Computed values

compound, symmetry, case, method, remark, volume [Å³ per atom], observed
ZrHfN2, Pmma, -, PET-MAD-S 1.6 (machine-learned potential), -, 11.8, -
Al4P3As, Pm, -, GFN1-xTB (tight binding), -, 21.4, -
HfNbN2, P2/m, -, PBEsol, -, 10.9, -
Cu7InO4, P2/m, +1.5% biaxial strain in the (100) plane, MACE-MPA-0 (machine-learned potential), -, 14.4, -
NiAs, Cmc21, -, SevenNet-l3i5 (machine-learned potential), doubtful, 14.5, volume = 14.27 Å³/atom (diffraction)
In2PAs, P-4m2, -, PBE, -, 28.0, -
TiHfC, R3m, -0.5% biaxial strain in the (0001) plane, MACE-MPA-0 (machine-learned potential), -, 14.6, -
GeSi9C2, Pm, +1% uniaxial strain along [100], PBEsol, -, 16.3, -
MnP-type NiGe, -, at 6 GPa, PBE, -, 13.2, NiGe (Pnma) at ambient pressure: volume = 13.40 Å³/atom (diffraction)
Sn3S5Se, P3m1, -, PBE+D3(BJ), -, 23.0, -
Ni2MnSi, P4/mmm, -, PET-OMat-S (machine-learned potential), -, 11.7, -
V4CN3, P3m1, -1.5% uniaxial strain along [11-20], r²SCAN, -, 10.8, -
InScN2, P-6m2, -, PBE, -, 14.3, -
NaLiMn4S8, F-43m, +1% biaxial strain in the (110) plane, PET-OMat-S (machine-learned potential), -, 18.8, -
perovskite MgGeO3, Pnma, -, rigid-ion Morse (force field), -, 9.4, "MgGeO3 (C2/c): volume = 10.88 Å³/atom (293 K, diffraction)"
AlIn3P2Sb2, R3m, -, PBEsol, -, 28.5, -
AlAg4Sr5, P4/mmm, -, PBEsol, -, 28.7, -
Zr2LaNaO6, Pmma, Pmma order with 67% unlike pairs, r²SCAN, -, 13.6, -
AgTe3, Im-3m, +0.75% uniaxial strain along [111], PBE, -, 29.1, unstrained AgTe3 (R3m): volume = 28.44 Å³/atom (diffraction)
NiPtFe, P3m1, +0.8% biaxial strain in the (11-20) plane, EAM (force field), -, 12.2, -
Ga, Cmce, +3.6% biaxial strain in the (100) plane, SevenNet-l3i5 (machine-learned potential), -, 20.7, unstrained Ga (Cmce): volume = 19.47 Å³/atom (diffraction)
Au2O in the cuprite structure, -, -, PET-MAD-S 1.6 (machine-learned potential), -, 17.6, -
Ge3C, R3m, -, GFN1-xTB (tight binding), -, 18.6, -
InBNP, P3m1, -, rev-vdW-DF2, -, 13.8, -
2H-GaCuO2, -, -, PBE, -, 11.4, GaCuO2 (R-3m): volume = 11.32 Å³/atom (diffraction)
Ti2ScRbO6, I-42m, at 5 GPa, PBEsol, -, 10.9, -
Hg3S2Se, P3m1, -, PET-OMat-S (machine-learned potential), -, 28.2, -
hcp Ru, P63/mmc, -, rev-vdW-DF2, -, 13.6, volume = 13.55 Å³/atom (diffraction)
ZnMgO2, P-6m2, +1.6% uniaxial strain along [0001], PBEsol+D3(BJ), -, 11.1, -
Nb3Br8, R-3m, +2% biaxial strain in the (0001) plane, PBE+D3(BJ), -, 25.9, unstrained Nb3Br8 (R-3m): volume = 25.64 Å³/atom (diffraction)
sulvanite-type TaCu3Te4, -, -, PBEsol, -, 25.2, -
Ga4Sb3As, Cm, -, PET-OMat-S (machine-learned potential), -, 28.5, -